Crystal & Space group & Case & Functional & Remark & Result & lab value \\
\hline
FeSi-type RuSi & P213 & Ni substituting for Ru, 1 in 32 & PBE & - & substitution energy E_sub 0.46 eV & - \\
MoTe4W & Cm, No. 8 & 2D form, number of layers: 1 & vdW-DF2 & - & E_vac − E_CBM 4.01 eV & - \\
wurtzite ZnS & P63mc & (11-20) surface, 5.8 Å film & MACE-MPA-0 (machine-learned potential) & - & surface energy γ 0.42 J/m^2 & - \\
(100)-oriented γ-triphosphorus pentanitride surface & - & 3.9-Å-thick slab & HSE06 & - & E_vac − E_CBM 4.69 eV & - \\
orthorhombic tridymite (silica) & C2221, No. 20 & (110) facet, 4.4-Å-thick slab & HSE06@PBE & - & ionization potential 9.72 eV & SiO2 (amorphous): ionisation energy = 9.4 eV \\
(11-20)-oriented CuPt-ordered AsGa2Sb surface & - & 6.3-Å-thick slab & LDA & doubtful & density of states within about 0.2 eV of the Fermi energy 0.074 states/eV per atom & - \\
(110)-oriented ZB indium phosphide surface & - & 10.5-Å-thick slab & PBE & - & E_vac − E_CBM 4.13 eV & electron affinity = 4.4 eV ((110) face, derived from the photoelectric threshold) \\
CdMnSSe & R3m, No. 160 & neutral vacant S site (Va_{S}), supercell of 32 atoms & PBEsol & - & density of states within about 0.4 eV of the Fermi energy 0.267 states/eV per atom; M_tot per cell 0.026 μB; largest atomic spin magnetic moment 4.150 μB & - \\